First-principles data

DD-RSH-CAM with spin-orbit coupling predicts that ZnV2O6 (C2/m) has a theoretical E_gap of 5.1 eV. Experimentally, ZnV2O6 (C2) has an optical gap of 2.09 eV (from a Tauc plot for an indirect gap, at an unstated temperature, by diffuse reflectance, on a powder).

HSE predicts that InGa3Sb3As (Pmn21) has a theoretical E_gap of 0.6 eV.

HSE gives InClF2 (Cmcm) a theoretical E_gap of 3.3 eV.

HSE predicts that Gd8Ta7ReO32 (C2) has a theoretical E_gap of 2.4 eV.

DD-r2SCANH with spin-orbit coupling predicts that OsSi2P4 (P21) has a theoretical E_gap of 1.4 eV.

HSE gives Cd2Al6Te11 (C2) a theoretical E_gap of 2.4 eV.

HSE gives Ca3SbAs (Pnma) a theoretical E_gap of 1.7 eV.

r2SCAN+U gives Ca4NdV3O13 (P-3) (remark: 4f levels left out) a theoretical E_gap of 1.9 eV.

HSE predicts that orthorhombic GeS (Pnma) has a theoretical E_gap of 1.0 eV. Experiment gives it a band gap of 1.69 eV (orthorhombic layered, 80 K, optical absorption).

r2SCANh gives Li4AuTa7O22 (R-3) a theoretical E_gap of 3.0 eV.

HSE gives Bi2Nb4O13 (Cmc21) a theoretical E_gap of 3.5 eV.

HSE predicts that Bi2AlRhO6 (R3) has a theoretical E_gap of 3.0 eV.

r²SCAN gives La3InTh2N4 (P63/mmc) a theoretical E_gap of 0.0 eV.

HSE gives In2Se2S (I41md) a theoretical E_gap of 2.4 eV.

HSE gives Hg2SiO4 (Fddd) a theoretical E_gap of 3.2 eV.

HSE predicts that Sr2Si3O8 (P21) has a theoretical E_gap of 6.2 eV.

HSE gives Mg3HfSn4I18 (P3) a theoretical E_gap of 2.6 eV.

vdW-DF3-opt2 gives Sr2Pb4(OH)2S5 (C2) a theoretical E_gap of 0.9 eV.

HSE gives InAl3N4 (I-42m) a theoretical E_gap of 3.8 eV.

GW (G0W0@r2SCAN) predicts that La2HfTe4Se (Pnma) (start: r²SCAN) has a theoretical E_gap of 1.3 eV.

r2SCAN+rVV10 gives ZnInO(PO4) (Pnnm) a theoretical E_gap of 2.8 eV.

HSE predicts that La12BiMg3Al5Se27 (P1) has a theoretical E_gap of 2.1 eV.

HSE predicts that Ba12BiV7O32 (Cm) has a theoretical E_gap of 4.2 eV.

r2SCAN+rVV10 predicts that LiAlC (F-43m) has a theoretical E_gap of 1.1 eV.